Calculated properties

When rhombohedral antimony(III) oxyfluoride in R$\bar{3}$m, rhombohedral is calculated with PET-OMat-S (machine-learned potential), the mean atomic volume is 16 Å³/atom. When SbOF (Pnma) is measured, the volume is 16.62 Å³/atom (diffraction). When tetragonal Hg$_{2}$MgMnTe$_{4}$ in P$\bar{4}$m2, tetragonal is calculated with WC (remark: not the ground state), the magnetization M is 0.6 Bohr magnetons per atom. We ran r2SCAN on cubic Ba$_{2}$O$_{6}$ScZr in Fm$\bar{3}$m, cubic and found that its ΔH$_{f}$ is -3.3 eV per atom. We ran r2SCAN0 on tetragonal Br$_{4}$FeLi in I$\bar{4}$, tetragonal and found that its computed E$_{g}$ is 4.2 eV. We ran HSE06 on cubic MoSnW$_{6}$ in Pm$\bar{3}$, cubic and found that its minimum optical phonon frequency ω$_{min}$ at the Γ point (imaginary modes negative) is 91.08 cm⁻¹. We ran GLLB-SC on trigonal ordered In$_{0.5}$Al$_{0.5}$P$_{0.25}$As$_{0.75}$ in P3m1, trigonal (-1.2% equibiaxial strain in (10$\bar{1}$0)) and found that its computed direct gap E$_{g}$,dir is 1.633 eV. We ran PBEsol+SOC on Mo3WO8 in Pm-3m (remark: doubtful: a missing or small moment may come from starting with too little spin, or none) and found that its magnetization M is 0.5 Bohr magnetons per atom. We ran BLYP on rhombohedral ordered Sn$_{0.1}$Ge$_{0.1}$Si$_{0.8}$ in R3m, rhombohedral (remark: doubtful: it includes the strain energy of another functional's geometry) and found that its ΔH$_{f}$ is 0.1 eV per atom. When cubic lead scandium niobate in Fm$\bar{3}$m, cubic is calculated with r2SCAN, the mean atomic volume is 13 Å³/atom. When tetragonal Ni$_{3}$Sc$_{2}$Y in P4/mmm, tetragonal is calculated with PBEsol, the mean atomic volume is 16 Å³/atom. When layered perovskite K$_{2}$O$_{7}$SrTa$_{2}$ (external pressure of 6 GPa) is calculated with AK13, the average ε$_{∞}$ is 3.738, the orientationally averaged refractive index in the long-wavelength limit is 1.933 and the birefringence Δn (n$_{e}$ − n$_{o}$) is -0.108. When orthorhombic ordered Ga$_{0.5}$Al$_{1.5}$NP in Cmm2, orthorhombic is calculated with PBEsol, the mean atomic volume is 15 Å³/atom. We ran r2SCAN on rhombohedral ordered In$_{0.5}$Al$_{0.5}$P in R3m, rhombohedral and found that its mean atomic volume is 23 Å³/atom. When triclinic Bi$_{2}$F$_{12}$Mg in P$\bar{1}$, triclinic is calculated with vdW-DF2, the ΔH$_{f}$ is -2.3 eV per atom. When triclinic HfS$_{3}$Se$_{3}$Zr$_{2}$ in P1, triclinic is calculated with r2SCAN+D3(BJ), the minimum optical phonon frequency ω$_{min}$ at the Γ point (imaginary modes negative) is 61.10 cm⁻¹. We ran PET-OMat-S (machine-learned potential) on orthorhombic AuIrMnPt in Pmmm, orthorhombic (keeping the TiIrPtAu lattice) and found that its minimum optical phonon frequency ω$_{min}$ at the Γ point (imaginary modes negative) is 87.01 cm⁻¹.